Au9 Hg1 Sn2(100) [#5], film 13.2 angstroms in thickness by DFT (PBE) -> work function φ 4.6 eV
Al1 As3 Ga2 [#6], Te dopant on an As site (Te$_\text{As}$) (site 5 of 6), 1 out of 12 by DFT (PBE) -> unit cell dimension a 7.143 Å, b-axis lattice constant 4.130 Å, lattice parameter c 10.05 Å, mean distance between the dopant and its 4 nearest neighbours 2.724 Å, change in cell volume per atom 3.621 %
Hf1 N2 V1 [#187] by PET-OMAD-S (machine-learned potential) -> V/N 10 Å³/atom
S4 V1 W1 [#187], In dopant on a vanadium site (In$_\text{V}$), 1 out of 4 by DFT-LDA -> density of electronic states g(E) within roughly 0.4 eV on either side of the Fermi level 0.418 states/eV per atom, spin polarization near the Fermi level 5.70 %, cell spin magnetic moment 0.958 μB, maximum local spin moment 0.282 μB
γ-NaFeO$_2$, neutral interstitial Li (Li$_\text{i}$), periodic cell with 32 atoms by DFT (r2SCAN) -> cell spin magnetic moment 0.926 μB, maximum local spin moment 3.820 μB
rock-salt TiN [Fm-3m], (110) surface, 9.0 Å film by DFT (PBE) -> density of electronic states g(E) within roughly 0.2 eV on either side of the Fermi level 0.409 states/eV per atom
Ni3 Pt2 Ru1 [#12], Cu dopant on a Ni site (Cu$_\text{Ni}$) (site 1 of 2), doped with 8.33% copper by DFT (PBEsol) -> density of electronic states g(E) within roughly 0.4 eV on either side of the Fermi level 1.487 states/eV per atom, spin polarization near the Fermi level -13.11 %, cell spin magnetic moment 5.274 μB, maximum local spin moment 0.481 μB
In4TeSeS2 [Cm], sheet, 3 layers by SevenNet-l3i5+D3(BJ) (machine-learned potential) -> cleavage energy E$_{cl}$ 0.2 J m-2
CoNiGeSi3 [R3m], (11-20) surface, 3.9 Å film by DFT (PBE) -> mean nearest-neighbour distance 2.311 Å, separation of the film's two opposite outermost atomic planes 2.195 Å, smallest interatomic separation 2.271 Å
S1 Sb2 Te2 [#160], 2D sheet, 1 layer thick by r²SCAN+rVV10 (remark: doubtful) -> electron affinity 4.0 eV
half-Heusler HfNiSn by MACE-MPA-0 (machine-learned potential) -> E$_{form}$ -0.6 eV per atom
Pb1 S1, 2D sheet by DFT-LDA -> electron affinity 3.0 eV
ordered Ge$_{0.2}$Si$_{0.8}$ [#12] by MACE-MPA-0 (machine-learned potential) -> E$_{form}$ 0.0 eV per atom
Bi1 Sb2 Sc1 Se3 Te3 [#6], 2D sheet, thickness of 2 layers by PBE+D3(BJ) (remark: doubtful) -> VBM depth below vacuum 5.5 eV
ordered Ta$_{0.5}$Nb$_{0.5}$As$_{0.5}$P$_{0.5}$(100) [#44], film 6.7 angstroms in thickness by DFT (PBE) (remark: doubtful: it includes the strain energy of another functional's geometry) -> surface energy per unit area 2.3 J m-2
cubic AlSb by DFT (r2SCAN) -> V/N 30 Å³/atom; vs experiment: volume = 28.86 Å³/atom (diffraction)
BaAgAs [P63/mmc] by DFT (r2SCAN) -> unit cell dimension a 4.626 Å, lattice parameter c 9.003 Å, ρ 6.372 g/cm^3, mean nearest-neighbour distance 2.945 Å, smallest interatomic separation 2.671 Å; vs experiment: a = 4.613, c = 8.896 Å (diffraction)
GaAl4As3Sb2 [Cm], Sn substituting for Sb (site 1 of 2), 1 in 6 by DFT (r2SCAN) -> substitution energy E$_{sub}$ 1.3 eV
Al2 Cu1 [#71] by DFT (PBE) -> V/N 15 Å³/atom; vs experiment: Al2 Cu1 (I4/mcm): volume = 14.96 Å³/atom (diffraction)
B3 AlAs(110), film 16.1 angstroms in thickness by PET-MAD-S 1.6 (machine-learned potential) -> surface energy per unit area 0.8 J m-2
Ga1 N3 Sc1 Y1 [#156] by DFT-LDA -> computed largest E$_g$ near the Fermi energy 0.693 eV, computed HOMO-LUMO gap 0.693 eV
B1 N1 [#187], 2D sheet, thickness of 3 layers by r²SCAN+rVV10 -> electron affinity 1.0 eV; vs experiment: B1 N1 (cubic, F-43m): electron affinity = -0.3 eV
Mn2PAs [Pmc21] by DFT (PBEsol) -> net spin moment 0.7 μB/atom
As2 B1 Ga2 Sb1(11-20) [#156], film 3.9 angstroms in thickness by HSEsol -> computed direct gap E$_g$,dir 2.122 eV
C3 Hf1 Ta2 [#164] by DFT-LDA -> density of electronic states g(E) within roughly 0.4 eV on either side of the Fermi level 0.282 states/eV per atom
Al6 Ni1 Pt3 [#156], Pd dopant on a Pt site (Pd$_\text{Pt}$) (site 2 of 3), 1 out of 9 by r²SCAN+SOC (remark: doubtful: it includes the strain energy of another functional's geometry) -> substitution energy E$_{sub}$ 0.6 eV
ordered Hf$_{0.5}$Ti$_{0.5}$O$_2$ [#26], neutral interstitial Hf (Hf$_\text{i}$), relative to the pure elements, supercell of 24 atoms by SevenNet-l3i5 (machine-learned potential) -> E$_f$ 0.7 eV
RbKSeBr3Cl3 [R3m] by PBE+D3 (remark: doubtful: it includes the strain energy of another functional's geometry) -> K$_2$SeBr$_3$Cl$_3$–Rb$_2$SeBr$_3$Cl$_3$ mixing energy (R-3m endmembers as reference) 0.772 meV/atom
Pd1 Pt1 S4 Se8 Ta4, 2D sheet by hybrid DFT (HSE06) (remark: doubtful: the gap is so narrow that the bands may be crossed or inverted) -> computed band gap E$_g$ 0.0 eV
C2 Nb1 Si1 [#156] by DFT (PBEsol) -> unit cell dimension a 3.194 Å, lattice parameter c 5.505 Å
epsilon-InSe [#187], neutral interstitial O (O$_\text{i}$), 32-atom cell, In-rich growth conditions by SevenNet-0+D3(BJ) (machine-learned potential) -> E$_f$ -1.7 eV
α-quartz GeO$_2$(0001), film 5.6 angstroms in thickness by DFT (PBE) -> computed band gap E$_g$ 2.3 eV; vs experiment: bulk GeO2 (hexagonal, quartz type, P3121): band gap = 6.6 eV